First-principles data

w-aluminium nitride (P = 8 GPa) was studied in DFT (PBE) (remark: without LO-TO splitting), where its highest Γ-point phonon frequency equals 739 cm⁻¹. In the lab, AlN (F-43m) shows a highest zone-centre phonon of 646 cm⁻¹ (film, infrared spectroscopic ellipsometry).
hexagonal platinum monogermanide (P6₃/mmc) (in the PtSn lattice) was studied in PET-MAD-S 1.6 (machine-learned potential) (remark: without LO-TO splitting), where its highest Γ-point phonon frequency equals 164 cm⁻¹.
hexagonal SrNaP (P6̄2m) was studied in DFT (PBEsol) (remark: without LO-TO splitting), where its highest Γ-point phonon frequency equals 248 cm⁻¹.
L11 NiCu (R-3m) was studied in PET-OMAD-S (machine-learned potential) (remark: without LO-TO splitting), where its highest Γ-point phonon frequency equals 291 cm⁻¹.
alpha-Ti (P63/mmc) (at 15 GPa) was studied in DFT (PBEsol) (remark: without LO-TO splitting), where its highest Γ-point phonon frequency equals 259 cm⁻¹.
B1 titanium monocarbide (+1.6% biaxial (110) strain at constant perpendicular cell length) was studied in r2SCAN meta-GGA (remark: without LO-TO splitting), where its highest Γ-point phonon frequency equals 491 cm⁻¹.
Within PBE+D3, Be (P63/mmc) (at 5 GPa) (remark: without LO-TO splitting) is found to have a highest Γ-point phonon frequency of 763 cm⁻¹.
Within DFT (PBEsol), cubic boron monoarsenide (P = 5 GPa) (remark: without LO-TO splitting) is found to have a highest Γ-point phonon frequency of 716 cm⁻¹. As measured, BAs (zinc blende, F-43m) at ambient pressure has a highest zone-centre phonon of 698 cm⁻¹ (single crystal, 294 K, Raman spectroscopy).
Within PET-OMAD-S (machine-learned potential), defect chalcopyrite cadmium selenogallate (remark: without LO-TO splitting) is found to have a highest Γ-point phonon frequency of 249 cm⁻¹. When it is measured, the highest zone-centre phonon is 257 cm⁻¹ (single crystal, room-temperature Raman).
Within DFT (PBEsol), cubic perovskite CsCaBr3 (Pm-3m) (remark: without LO-TO splitting) is found to have a highest Γ-point phonon frequency of 208 cm⁻¹.
cubic potassium tantalum oxide (Pm3̄m) (P = 5 GPa) was studied in DFT (PBEsol) (remark: without LO-TO splitting), where its highest Γ-point phonon frequency equals 566 cm⁻¹. Measurements on KTaO3 (cubic perovskite, Pm-3m) at ambient pressure find a highest zone-centre phonon of 838 cm⁻¹ (232 K, infrared reflectance).
SnSi5 (I-4m2) was studied in DFT (PBEsol) (remark: without LO-TO splitting), where its highest Γ-point phonon frequency equals 475 cm⁻¹.